DFT results

- TiNbSi4C6 (Pmm2, No. 25): r2SCAN-L ΔH_f -0.17 eV atom⁻¹
- Pt5In (P2/m): OFR2 mean density of states in a window of roughly ±0.4 eV centred on E_F 0.833 states/eV per atom
- BaSr3Hg4In4 (Pm): PET-OMat-S (machine-learned potential) polycrystalline shear modulus in the Voigt-Reuss-Hill approximation 14.09 GPa, VRH Young's modulus 36.91 GPa, Poisson's ratio (Voigt–Reuss–Hill average) 0.310, polycrystalline P-wave velocity 2.615 km s⁻¹, transverse acoustic velocity v_T in polycrystalline form 1.371 km s⁻¹, elastic Debye temperature θ_D 145.8 K
- CuAgS4O10 (P-1), on the lattice of CuAgSe4O10: HLE16 maximum spin magnetic moment on a single atom 0.005 μB
- Hg3CdSe2Te2 (Pmm2, No. 25): AM05 volume per atom 31.3 A^3/atom
- caesium azide (P4/mmm, No. 123): SevenNet-l3i5+D3(BJ) (machine-learned potential) K_0 17 GPa [experimental value: CsN3 (I4/mcm): bulk modulus 18 GPa (powder, 295 K, synchrotron XRD in a diamond anvil cell)]
- dimanganese arsenide (P4/nmm, No. 129): r2SCAN wavenumber of the lowest-lying optical phonon at the Brillouin zone centre (negative if imaginary) 94.70 1/cm
- SrCa3Ge4 (Cm, No. 8), +1% [100] uniaxial strain: HSE12s mean density of states in a window of roughly ±0.2 eV centred on E_F 0.329 states/eV per atom, strain-induced change in total energy 0.584 meV/atom, σ_uniaxial (tensile > 0) 0.746 GPa
- Al5P4As (Imm2, No. 44): PET-OMAD-S (machine-learned potential) (remark: without LO-TO splitting) highest phonon wavenumber at q = 0 (without LO–TO splitting) 439 1/cm
- V4Ni (C2/m, No. 12), (001)-plane biaxial strain: +3%: PBEsol (remark: without LO-TO splitting) highest phonon wavenumber at q = 0 (without LO–TO splitting) 283 1/cm
- ZrTaSi2 (P2_1/m, No. 11): PBEsol K_0 180 GPa
- CaScAu2Ga2 (P-3m1, No. 164), pressure: 2 GPa: r2SCAN cell parameter a 4.451 Å, unit-cell parameter c 6.851 Å, density 8.734 g/cm³, mean nearest-neighbour (NN) spacing 2.744 Å, shortest Sc–neighbor distance in the first coordination shell 2.947 Å, maximum distance from Sc to its first-shell neighbors 2.957 Å
- Pt3Mg (Cmmm, No. 65): HSEsol+SOC mean density of states in a window of roughly ±0.2 eV centred on E_F 0.520 states/eV per atom, ⟨v_F⟩ 5.940 10⁵ m/s
- wurtzite InP (P63mc), +0.5% uniaxial strain along [1-100]: r2SCAN strain-induced change in total energy 0.193 meV/atom, σ_uniaxial (tensile > 0) 0.482 GPa
- InFeB2O6 (R-3, No. 148), +2% [11-20] uniaxial strain: HSE06 (remark: not the ground state) calculated E_gap 3.48 eV
- MgPb4S5 (R3m, No. 160): PBEsol (remark: doubtful) orientationally averaged electronic relative permittivity ε_r,∞ 7.273, static refractive index n(0) averaged over directions 2.697
- Co3In2B2 (Cmmm, No. 65): r2SCAN+rVV10 mean density of states in a window of roughly ±0.2 eV centred on E_F 0.303 states/eV per atom, spin polarization near the Fermi level -15.52 %, maximum spin magnetic moment on a single atom 1.205 μB
- AlCoMoNi (Pmmm, No. 47): PBEsol net magnetic moment μ 0.32 μB/atom
- fluorite-type stannic oxide: SevenNet-0 (machine-learned potential) ΔH_f -1.45 eV atom⁻¹ [experimental value: SnO2 (tetragonal, P42/mnm): formation enthalpy -580.7 kJ/mol (298 K)]
- HfTiMoPt (P4mm): LDA mean density of states in a window of roughly ±0.2 eV centred on E_F 0.711 states/eV per atom, ⟨v_F⟩ 3.526 10⁵ m/s
- MgZr3 (Fmmm, No. 69): HSE06 mean density of states in a window of roughly ±0.4 eV centred on E_F 0.761 states/eV per atom
- CaAs3 (C2/m, No. 12): r2SCAN volume per atom 23.4 A^3/atom [experimental value: CaAs3 (P-1): volume 22.86 Å³/atom (diffraction)]
- YSc2InN (P4/mmm), +0.75% uniaxial strain along [110]: PET-OMAD-S (machine-learned potential) volume per atom 18.8 A^3/atom
- LiScIrAs (F-43m): WC volume per atom 14.8 A^3/atom
- In2SSeTe (P21/m), on the lattice of Sb2SSeTe: evGW0@r2SCAN calculated minimum direct energy gap 1.144 eV
- Sr6AsP3 (Cm, No. 8): HSE06 (remark: doubtful: it relaxed to a cell whose proportions differ from the given one's by over 8%) calculated E_gap 1.95 eV
- Ca2Zn2S3Se (Pm): AM05 calculated minimum direct energy gap 1.591 eV
- Ti2NbSi2 (P4/mbm, No. 127): rMS-RPBEl mean density of states in a window of roughly ±0.4 eV centred on E_F 0.504 states/eV per atom
- tetragonal zircon bismuth orthovanadate: DD-RSH-CAM calculated E_gap 4.65 eV
- In5Al (C2/m, No. 12): PBEsol wavenumber of the lowest-lying optical phonon at the Brillouin zone centre (negative if imaginary) 15.78 1/cm
- Sr2LaSbO6 (C2/m): MS2 (remark: doubtful) electron effective mass 0.61 m₀
- MgPd2Sb (Fm-3m): LDA volume per atom 16.4 A^3/atom